With SevenNet-0 (machine-learned potential), we obtain for CoCuAl2 (P4/mmm) (remark: doubtful: it relaxed to a cell whose proportions differ from the given one's by over 8%) an average volume per atom of 13 Å^3/atom. In experiments on NaScO2 (R-3m), the volume is 11.77 Å³/atom (diffraction). Calculations on O3-NaScO2 (R-3m) with rSCAN yield an average volume per atom of 12 Å^3/atom.